Task: estimate the rev-vdW-DF2 result for romarchite (tin(II) oxide).
Answer: K0 39 GPa
In the lab, SnO (P4/nmm) shows a bulk modulus of 35 GPa (powder, energy-dispersive X-ray diffraction under pressure).

Q: What does DFT (LDA) give for ZrTa3Si4 in Pmm2, No. 25 (remark: doubtful: it relaxed to a cell whose proportions differ from the given one's by over 8%)?
A: The electronic DOS in a window of about ±0.2 eV centered on the Fermi energy is 0.440 states/eV per atom.

Task: estimate the DFT-PBEsol result for GaSbSeTe2 in Imm2 (+1.5% uniaxial strain along [001]).
Answer: unit-cell parameter a 4.095 Å, lattice constant b 5.988 Å, c-axis lattice parameter 21.75 Å, density ρ 6.547 g/cm^3, mean distance to the closest neighbouring atom 2.892 Å and shortest bond length from Ga to its first coordination sphere 2.803 Å

Q: What does DFT-PBE give for LuHgSn in F-43m?
A: The electronic DOS in a window of about ±0.2 eV centered on the Fermi energy is 0.635 states/eV per atom and the average vF is 6.077 10⁵ m/s.

Task: estimate the DFT-PBE result for alpha-sodium aluminum dioxide.
Answer: calculated min. direct gap 4.759 eV

Task: estimate the bond-order (force field) result for ZnCdTe2 in P3m1 (-2.25% uniaxial strain along [11-20], other dimensions held).
Answer: elastic strain energy 2.037 meV atom⁻¹ and uniaxial stress (tension positive) -1.203 GPa

Task: estimate the WC result for Cs2AgSbI6 in P4/mmm (at 6 GPa).
Answer: calculated E_gap 0.0 eV

Q: What does DFT (LDA) give for CdSnO3 (cadmium metastannate) in C2/m, No. 12?
A: The unit-cell parameter a is 13.92 Å, the lattice constant b is 3.259 Å, the c-axis lattice parameter is 6.164 Å, the density ρ is 6.867 g/cm^3, the mean distance to the closest neighbouring atom is 2.035 Å and the β (conventional cell) is 105.1 degrees.
Experiment gives CdSnO3 (perovskite type, Pnma) a density of 7.615 g/cm³ (X-ray cell volume).

Q: What does PBE+D3(BJ) give for In2SeS in P6_3mc, No. 186 (at 4 GPa)?
A: The frequency of the lowest Γ-point optical mode (negative values denote imaginary frequencies) is 29.18 cm⁻¹.

Task: estimate the EAM (force field) result for hcp Ni in P63/mmc.
Answer: frequency of the lowest Γ-point optical mode (negative values denote imaginary frequencies) 137.5 cm⁻¹

Q: What does SevenNet-0 (machine-learned potential) give for Li2CaSiO4 (lithium calcium orthosilicate) in I-42m, No. 121?
A: The volume per atom is 11 Å^3/atom.
When Li2CaSiO4 (I-42m) is measured, the volume is 10.33 Å³/atom (diffraction).

Task: estimate the DFT-PBEsol result for RuPtO4 in Cmmm.
Answer: volume per atom 11 Å^3/atom